When Cu3TaSe2S2 (Cmm2) is calculated with HSE06, the formation energy is -0.71 eV per atom.
When PbHf4Zr3O16 (P1) is calculated with r2SCAN, the density is 8.78 g/cm³, the energy above competing phases is 31 meV/atom and the cohesive energy is 7.18 eV/atom.
We ran r2SCAN+U on Cu3GeNb3O11 (R-3c) and found that its volume is 11.2 Å³ per atom.
Experiment gives HgS (P3221) a bulk modulus of 19.4 GPa (powder, high-pressure X-ray diffraction to 20 GPa). We ran r2SCAN+rVV10 on HgS (I4_132) and found that its bulk modulus is 32 GPa.
We ran r2SCAN on ordered LiMg0.25Zn0.75N (P-43m) and found that its bulk modulus is 123 GPa.
We ran r2SCAN+rVV10, against HSE06's band edges on the point defect H_i in CuHgZnAlTe4 (I-4) and found that its defect's donor level, below the conduction-band bottom is 0.89 eV, its defect's acceptor level, above the valence-band top is 0.63 eV, its defect's deepest level, from the nearer band edge is 0.63 eV and its formation energy of interstitial H⁺ at the valence-band top is 1.30 eV.
We ran r2SCAN+D4 on α-V2O5 (Pmmn) and found that its shear modulus is 38 GPa and its Young's modulus is 98 GPa.
We ran r2SCAN on the (012) surface of V5GaC2 (Immm) and found that its surface energy is 2.72 J/m².